Calculated properties

## monoclinic RbK2Yb3S6 (#12)
r2SCAN results
remark: doubtful: a missing or small moment may come from starting with too little spin, or none
density of states within about 0.4 eV of the Fermi level: 2.635 states/eV per atom

## RhCo$_3$Ni$_2$Al$_6$ (I4/mmm)
HSE06 results
density of states within about 0.4 eV of the Fermi level: 0.203 states/eV per atom
spin polarisation near the Fermi level: 13.35 %
largest spin moment on one atom: 1.467 μB

## V$_6$WPd (Pmmm)
SOGGA results
density of states within about 0.4 eV of the Fermi level: 0.894 states/eV per atom

## nickel(II) antimonate (NiSb$_2$O$_6$) (Cmmm)
v2-sregTM results
density of states within about 0.4 eV of the Fermi level: 0.147 states/eV per atom
spin polarisation near the Fermi level: -27.40 %
largest spin moment on one atom: 1.657 μB
expt.: NiSb2O6 (P42/mnm): ordered moment 1.6 μB (for Ni, 1.5 K, neutron powder diffraction)

## V$_2$CrMo$_3$Mn$_6$ (I4mm)
PBEsol results
density of states within about 0.4 eV of the Fermi level: 1.085 states/eV per atom

## V$_5$Ge$_3$ (P6$_3$/mcm), +3% biaxial strain in the (0001) plane
BEEF-vdW results
density of states within about 0.4 eV of the Fermi level: 0.975 states/eV per atom
spin polarisation near the Fermi level: 10.42 %
largest spin moment on one atom: 0.755 μB

## W2Pd2AgAu (Imma)
r2SCAN results
density of states within about 0.4 eV of the Fermi level: 0.427 states/eV per atom

## Sn$_4$Zn$_4$Te$_3$Se$_5$ (Cmm2), Cmm2 order with 25% unlike pairs
r²SCAN+rVV10 results
density of states within about 0.4 eV of the Fermi level: 0.101 states/eV per atom

## AgPS (Pnma)
PBEsol results
density of states within about 0.4 eV of the Fermi level: 0.070 states/eV per atom

## TaPtSi (Pnma), +1.5% biaxial strain in the (001) plane
HSE06 results
density of states within about 0.4 eV of the Fermi level: 0.383 states/eV per atom
energy relative to the unstrained cell: 7.196 meV/atom
mean in-plane stress, positive in tension: 5.233 GPa

## TiMoTaC$_3$ (C2)
PBEsol results
density of states within about 0.4 eV of the Fermi level: 0.387 states/eV per atom

## Ti$_4$Se$_5$S$_3$ (Pm)
optB86b-vdW results
density of states within about 0.4 eV of the Fermi level: 0.319 states/eV per atom

## vanadium(IV) oxide (VO$_2$) (Pa$\bar{3}$), on the lattice of SnO2
r2SCAN results
density of states within about 0.4 eV of the Fermi level: 0.701 states/eV per atom
spin polarisation near the Fermi level: 100 %
largest spin moment on one atom: 1.434 μB

## Ni5Cu7 (Cmmm)
optB88-vdW results
density of states within about 0.4 eV of the Fermi level: 0.922 states/eV per atom
spin polarisation near the Fermi level: -19.25 %
largest spin moment on one atom: 0.252 μB

## Zr$_3$Ni$_4$Ge$_2$Si$_2$ (Immm), +3% biaxial strain in the (010) plane, other dimensions held
HISS results
density of states within about 0.4 eV of the Fermi level: 0.267 states/eV per atom
energy relative to the unstrained cell: 32.50 meV/atom
mean in-plane stress, positive in tension: 11.18 GPa

## chromium diantimonide (CrSb$_2$) (Pnn2), +2% uniaxial strain along [100], other dimensions held
LDA results
density of states within about 0.4 eV of the Fermi level: 0.420 states/eV per atom
largest spin moment on one atom: 2.986 μB
expt.: unstrained CrSb2 (marcasite/loellingite type, Pnnm): ordered moment 1.94 μB (for Cr, 4 K, neutron diffraction)

## Ti$_3$Ru$_5$Al$_4$ (Pmm2)
PBEsol results
density of states within about 0.4 eV of the Fermi level: 0.492 states/eV per atom

## Ti2Pt3S3Se7 (P3m1)
TM results
density of states within about 0.4 eV of the Fermi level: 0.251 states/eV per atom

## tin ditelluride (SnTe$_2$) (Pa$\bar{3}$), +3% biaxial strain in the (111) plane, other dimensions held
r2SCAN results
remark: doubtful
density of states within about 0.4 eV of the Fermi level: 0.412 states/eV per atom

## Nb$_6$Pt$_7$ (R$\bar{3}$m)
optB88-vdW results
density of states within about 0.4 eV of the Fermi level: 0.896 states/eV per atom

## CoRh$_3$Bi$_4$P$_4$ (P1)
PBEsol results
remark: doubtful: the average over energy may be far from the value at the Fermi level itself, and can even change the other way
density of states within about 0.4 eV of the Fermi level: 0.263 states/eV per atom

## ZrW$_2$PtS$_8$ (P3m1)
r2SCAN results
density of states within about 0.4 eV of the Fermi level: 0.259 states/eV per atom

## Cd$_3$SeTe$_2$ (Immm)
PBEsol results
density of states within about 0.4 eV of the Fermi level: 0.368 states/eV per atom

## Co$_2$NiPd$_2$Al$_5$ (P$\bar{1}$)
r²SCAN+rVV10 results
density of states within about 0.4 eV of the Fermi level: 0.525 states/eV per atom

## Ta$_2$TiNb$_3$C$_6$ (P3m1)
optB88-vdW results
density of states within about 0.4 eV of the Fermi level: 0.454 states/eV per atom

## TiNbMn$_4$ (P$\bar{3}$m1)
HSE06 results
density of states within about 0.4 eV of the Fermi level: 0.802 states/eV per atom

## Zr$_3$As$_4$ (I$\bar{4}$3d), -2.4% uniaxial strain along [001]
MS-PBEl results
density of states within about 0.4 eV of the Fermi level: 0.250 states/eV per atom

## Nb$_4$MoSi$_3$C$_8$ (P3m1), +0.8% biaxial strain in the (0001) plane
HSE06 results
remark: doubtful: the average over energy may be far from the value at the Fermi level itself, and can even change the other way
density of states within about 0.4 eV of the Fermi level: 0.338 states/eV per atom

## Ni7SnAl4 (P-3m1)
HSEsol results
density of states within about 0.4 eV of the Fermi level: 0.323 states/eV per atom

## Cd$_2$SnGeAs$_4$ (Ama2)
rMS-RPBEl results
density of states within about 0.4 eV of the Fermi level: 0.196 states/eV per atom

## TiS2 (Pa-3)
HSE06+D3(BJ) results
density of states within about 0.4 eV of the Fermi level: 0.236 states/eV per atom

## ZrMo$_6$P$_4$ (P$\bar{6}$m2)
HSE06 results
density of states within about 0.4 eV of the Fermi level: 0.500 states/eV per atom